Calculated properties

tetragonal NaAlSe2 in I4/mcm / HSE06 / calculated direct gap Eg,dir: 3.506 eV
Cd4Zn2Se3STe2 in Cm / r2SCAN / hole conductivity effective mass (directional harmonic mean): 0.213 m₀
monoclinic Ba2V2O7(110) slab in C2/m, 12.3 Å film / HSE06 / calculated VBM–CBM gap: 5.10 eV; vs measured: bulk Ba2V2O7 (P-1): band gap 3.09 eV (powder, UV-visible absorption edge)
Ba2ZnO2Cl2 in C2/m, neutral O vacancy, 28-atom cell, from the pure elements / r2SCAN / E_form: 4.56 eV
Mn2GeI6, sheet / r2SCAN / a-axis length: 7.278 Å / z_max − z_min of the atomic positions: 3.345 Å
hexagonal MnCoGe in P63/mmc, Si substituting for Ge, 1 in 12 / PET-OMat-S (machine-learned potential) / ΔE_sub: -0.62 eV
monoclinic ZrSn4S2Se8 in Cm / HSE06+D3(BJ) / calculated direct gap Eg,dir: 1.300 eV / hole conductivity effective mass (directional harmonic mean): 0.352 m₀
V7Co6, (10-11)-cut slab, about 8 Å thick, with Ni for the outermost Co / r2SCAN (remark: doubtful: the cells may differ in a second way, such as a distortion that only some of them made, so their differences needn't come from the stated change) / electronic density of states near the Fermi level (within about 0.2 eV): 0.980 states/eV per atom / spin polarization around the Fermi energy: -7.44 % / maximum local spin moment: 1.794 μ_B